DFT results

crystal & space group & system & theory & remark & result & observed \\
\hline
PtNi & #166 & (11-20)-oriented surface, 6.7 Å thick film & PBEsol & - & net magnetic moment 0.53 μB per atom & - \\
SnRbCsI6 & #216 & - & BLYP & - & volume 53.8 Å³ per atom & - \\
L12 FeNi3 & - & - & PBE & - & formation energy -0.09 eV per atom & - \\
SnSiGeO6 & #1 & - & SevenNet-0 (machine-learned potential) & - & formation energy -1.95 eV per atom & - \\
Au2Pd2PtNi3 & #42 & - & revPBE & doubtful: it includes the strain energy of another functional's geometry & formation energy 0.10 eV per atom & - \\
NbSe2 & #194 & two-dimensional crystal, 1 layer thick & PBE+D3(BJ) & - & density of states within about 0.2 eV of the Fermi level 0.885 states/eV per atom & - \\
SnHgSe3 & #156 & two-dimensional crystal, 1 layer thick & LDA & - & density of states within about 0.2 eV of the Fermi level 0.371 states/eV per atom & - \\
ordered In0.5Al0.5P & #8 & (010)-oriented surface, 6.0 Å thick film & PBE+D3(BJ) & doubtful: it includes the strain energy of another functional's geometry & surface energy 0.94 J/m² & - \\
Zn5SSe3Te & #44 & (010)-oriented surface, 8.0 Å thick film & PBEsol & - & electron affinity 3.76 eV & - \\
GaS & R-3m & In substituting for Ga, 1 in 14 & r2SCAN & - & calculated widest gap near the Fermi level 1.830 eV; calculated gap between filled and empty levels 1.830 eV & GaS (3-layer polytype, R-3m): band gap 2.55 eV (film, room-temperature photoluminescence) \\
Sn2Pt3PdTi4Si2 & #35 & - & r2SCAN & - & density 8.919 g/cm³; mean distance to the nearest neighbour 2.584 Å; lattice constant a 8.495 Å; lattice constant b 8.519 Å; lattice constant c 6.055 Å; mean distance from Sn to its 4 nearest neighbours 2.677 Å & - \\
trigonal Te & #154 & Bi substitutional, 11.1% Bi doping, +1.6% biaxial strain in the (0001) plane & rVV10 & - & calculated gap between filled and empty levels 0.000 eV & - \\
α-Ga2O3 & - & (0001)-oriented surface, 9.0 Å thick film & HSE06@PBE & - & calculated band gap 4.62 eV & bulk Ga2O3 (α, corundum, R-3c): band gap 5.1 eV \\
Sc3Y2N5 & #71 & (010)-oriented surface, 7.0 Å thick film & PBE & - & electron affinity 3.10 eV & - \\
Si4CGe3 & Cm & (010) surface, 5.5 Å film & r²SCAN+D3(BJ)-ATM & doubtful: it includes the strain energy of another functional's geometry & surface energy 1.22 J/m² & - \\
GeTiO3 & R-3 & - & HSE06 & - & calculated band gap 1.94 eV & - \\
Al3AuLa & #107 & (100)-oriented surface, 8.8 Å thick film & PBE & - & surface energy 1.21 J/m² & - \\
GaPt & #198 & neutral Ga monovacancy, 32-atom simulation cell, Ga-rich chemical potentials & PBE & - & formation energy 1.92 eV & - \\
B1 CdO & - & Cd-site In, 25% In doping & PBEsol & - & density of states within about 0.4 eV of the Fermi level 0.124 states/eV per atom & - \\
ordered InTe0.5Se0.5 & - & two-dimensional crystal & PBE+D3(BJ) & doubtful & ionization potential 5.28 eV & - \\
Pd4Se & #114 & - & r2SCAN & - & density of states within about 0.2 eV of the Fermi level 0.462 states/eV per atom & - \\
PbLi3KO4 & #2 & - & r2SCAN & - & volume 12.3 Å³ per atom & volume 12.34 Å³/atom (diffraction) \\
Zn3SSeTe & #156 & (11-20)-oriented surface, 6.0 Å thick film & PBEsol & - & surface energy 0.37 J/m² & - \\
4H-SiC & - & (10-10)-oriented surface, H-terminated 10.7 Å slab & HSE06@PBE & - & ionization potential 5.59 eV & - \\